CuNiFeF6 in P42nm, no. 102
functional: r2SCAN+U
bandgap pressure coefficient αP: 7.2 meV/GPa
calculated volumetric deformation potential of the energy gap: -0.87 eV
calculated slope of the minimum direct gap vs. ln(V/V0): -0.90 eV
slope of ln(magnetic moment) vs. ln(volume): 0.05
B: 120 GPa

C12H8Ag3N3O7 in P-1, no. 2
functional: r2SCAN+rVV10
bandgap pressure coefficient αP: -61.6 meV/GPa
calculated volumetric deformation potential of the energy gap: 1.14 eV
calculated slope of the minimum direct gap vs. ln(V/V0): 0.88 eV
B: 18.4 GPa

Bi2Ti3(PO4)6 in R3, no. 146
functional: DFT-r2SCAN
bandgap pressure coefficient αP: 46.2 meV/GPa
calculated volumetric deformation potential of the energy gap: -2.74 eV
calculated slope of the minimum direct gap vs. ln(V/V0): -2.99 eV
B: 59.3 GPa

TaVO4 in C2/m
functional: r2SCAN+U
bandgap pressure coefficient αP: -10.9 meV/GPa
calculated volumetric deformation potential of the energy gap: 2.04 eV
calculated slope of the minimum direct gap vs. ln(V/V0): 1.89 eV
slope of ln(magnetic moment) vs. ln(volume): 0.19
B: 188 GPa

wadeite-type Rb2TiSi3O9
functional: DFT-r2SCAN
bandgap pressure coefficient αP: 54.0 meV/GPa
calculated volumetric deformation potential of the energy gap: -4.20 eV
calculated slope of the minimum direct gap vs. ln(V/V0): -4.20 eV
B: 77.9 GPa

La4NiO8 in Cmmm
functional: r2SCAN+U
bandgap pressure coefficient αP: -6.1 meV/GPa
calculated volumetric deformation potential of the energy gap: 0.83 eV
calculated slope of the minimum direct gap vs. ln(V/V0): 1.12 eV
B: 136 GPa

tetradymite-type Bi2Te2Se
functional: r2SCAN+rVV10
bandgap pressure coefficient αP: -150 meV/GPa
calculated volumetric deformation potential of the energy gap: 4.15 eV
calculated slope of the minimum direct gap vs. ln(V/V0): 4.15 eV
B: 27.7 GPa
lab value: Bi2Te2Se (alloy, R-3m): bulk modulus = 38.3 GPa (synchrotron powder diffraction)

Mg2Mn3VS8 in C2/m, no. 12
functional: DFT-r2SCAN
bandgap pressure coefficient αP: -20.9 meV/GPa
calculated volumetric deformation potential of the energy gap: 1.52 eV
calculated slope of the minimum direct gap vs. ln(V/V0): 1.07 eV
slope of ln(magnetic moment) vs. ln(volume): 0.36
B: 72.5 GPa